Computed values

CdHg2Te3, (010) film, about 14 Å thick ({110} on the underlying cubic axes), with S for the outermost Te by GGA-PBE -> conduction band minimum below the vacuum level 4.90 eV
corundum-type diindium trisulfide(0001) surface, 11.7 Å film by HSE06@PBE -> conduction band minimum below the vacuum level 5.70 eV
NbWSe4 in P-6m2, Cl substituting for Se (next to 3 W), 1 in 16 by GFN1-xTB (tight binding) -> electronic DOS in a window of about ±0.4 eV centered on the Fermi energy 0.497 states/eV per atom
ordered Ba0.5Sr0.5O(110) surface in P4/mmm, 10.9 Å film by PBE+rVV10L (remark: doubtful: it includes the strain energy of another functional's geometry) -> surface energy per unit area 0.46 J/m^2
molybdenum mononitride in P63/mmc, neutral O at an interstitial site, under -0.8% of biaxial strain in the (0001) plane, 32-atom cell by GGA-PBEsol -> maximum host-atom displacement Δr_max 0.504 Å
scandium orthoaluminate in R3c by r²SCAN0 -> calculated minimum vertical band gap 7.912 eV
Cd2 S3 Zn1 in Cmc21, neutral Cd-on-Zn antisite defect, 24-atom cell by GGA-PBE -> average displacement of first-nearest-neighbor atoms away from the defect site 0.150 Å, maximum host-atom displacement Δr_max 0.174 Å
Ge2 N2 O1 in Cmc21 by HSE06@PBE -> calculated Eg 4.00 eV
Si in Ia-3, neutral Si vacancy, 32-atom cell, from the pure elements by rSCAN (remark: doubtful: it includes the strain energy of another functional's geometry) -> defect formation enthalpy ΔHf 2.37 eV; vs experiment: Si (Fd-3m): vacancy formation energy = 3.6 eV (error 0.2 eV)
Bi1 La1 O1 Se2(101) surface in P4/nmm, 7.9 Å film by r2SCAN meta-GGA -> conduction band minimum below the vacuum level 4.10 eV
C3 Ge1 Si4 in P3m1 by r2SCAN meta-GGA (remark: doubtful: the cell and its end members may not have kept one structure) -> ΔE_mix vs. P63mc SiC and P63mc SiGe 293.6 meV per atom
1T-stannic selenide by MACE-MPA-0+D3(BJ) (machine-learned potential) -> V/N 25.8 Å3/atom; vs experiment: volume = 25.74 Å³/atom (diffraction)